Computed values

Compound, Space group, Case, Theory, Remark, Calculated min. direct gap [eV], expt.
cubic CsO4Cl, -, -, HSE06 hybrid DFT, -, 7.095, -
LaYBr3Cl3, P-6, "+2.25% biaxial strain in the (0001) plane, other dimensions held", DFT-LDA, -, 3.378, -
BiAlO3, "P4mm, #99", -, GW (G₀W₀@PBE), -, 3.368, -
LiZn2InS4, "I-42m, #121", at 0.5 GPa, DFT-LDA, -, 1.995, -
Ga3AlO6, R3, -1% biaxial strain in the (0001) plane, PBE0@PBE, -, 5.686, "Al0.5Ga1.5O3 (alloy, monoclinic beta, C2/m): band gap = 5.15 eV (film, XPS energy loss onset)"
Mg3Zn5O8, "Imm2, #44", +1.5% biaxial strain in the (010) plane, HSE06@PBE, -, 3.195, -
GaSe (gallium selenide), -, "2D sheet, on the lattice of GaS", DFT (PBEsol), -, 2.671, -
ZrSe2 (zirconium diselenide), "P42/nmc, #137", -, HSE06 hybrid DFT, -, 1.257, ZrSe2 (P-3m1): smallest direct gap = 1.61 eV
LaYAl2O6, "I-42m, #121", -0.8% uniaxial strain along [100], r2SCAN meta-GGA, -, 4.167, -
SrC2N2Se2, "C2/c, #15", on the lattice of SrC2N2S2, HSE06@PBE, -, 4.337, -
C40 chromium disilicide, -, -, GW (G₀W₀@PBE), -, 0.700, smallest direct gap = 0.67 eV (optical absorption)
α-Bi2SeO5, -, -, PBE0, "doubtful: the step to a band edge, which was taken from another method's bands, may not hold here", 4.713, -
rock-salt lead telluride, "Fm-3m, #225", +2% biaxial strain in the (001) plane, GW (G₀W₀@PBEsol), -, 1.097, "unstrained PbTe (rocksalt, Fm-3m): smallest direct gap = 0.32 eV (300 K)"
half-Heusler TiPtSn, "F-43m, #216", -1.5% biaxial strain in the (001) plane, HSE06 hybrid DFT, -, 2.198, -
SiO2 (silica), "C2221, #20", +2% uniaxial strain along [001], HSE06@PBE, -, 7.479, "unstrained SiO2 (P42/mnm): optical gap = 8.75 eV (single crystal, 290 K, optical absorption threshold)"
h-BN, P63/mmc, +1.5% biaxial strain in the (0001) plane, GW (G₀W₀@PBE), -, 4.744, "BN (hexagonal layered, P63/mmc): smallest direct gap = 6.36 eV (film, 300 K, photocurrent excitation spectroscopy)"
In2GeSiO7, "Cm, #8", +3% biaxial strain in the (001) plane, GW (G₀W₀@PBE), -, 3.988, -
YTeCl, "P63mc, #186", -, PBE+D3(BJ), -, 2.019, -
GeSi2N4, "I-42d, #122", -, r2SCAN0, -, 5.779, -
InGaAl4N6, "Cm, #8", -, HSE06@PBE, -, 3.712, -
WSSe, "R3m, #160", -, r2SCAN+rVV10, -, 1.941, "WSSe (alloy, P63/mmc): optical gap = 1.77 eV (1 layer, micro-photoluminescence peak)"
K2FCl, "P4/mmm, #123", -, HSE06 hybrid DFT, -, 6.964, -
Pb2HfSnO6, P4/mmm, -, HSE06@PBE, -, 3.634, -
cubic perovskite lead metastannate, -, at 9 GPa, HSE06@PBE, -, 4.130, "PbSnO3 (Fd-3m) at ambient pressure: band gap = 2.8 eV (powder, UV-vis diffuse reflectance)"
LuAl2GaO6, R3, -, HSE06 hybrid DFT, -, 6.215, -
InAs (indium arsenide), -, -4.5% biaxial strain in the (001) plane, HSE06 hybrid DFT, -, 0.455, "unstrained InAs (cubic, F-43m): band gap = 0.36 eV (300 K)"
W4Se7S, "Cm, #8", -, GFN1-xTB (tight binding), -, 1.570, -
HfZrO4 (HZO), "P21/c, #14", -, DFT (PBEsol), -, 3.702, -
LiBiHfTiO6, F-43m, at 9 GPa, HSE06 hybrid DFT, -, 2.764, -
HgCd3S2Se2, "Pmm2, #25", on the lattice of HgZn3S2Se2, DFT (PBEsol), -, 0.524, -
Mg4CBr4, "I4/mmm, #139", at 3 GPa, HSE06@PBE, -, 1.980, -
Al4PAs3, "P-43m, #215", -1% uniaxial strain along [001], GW (G₀W₀@PBE), -, 1.818, -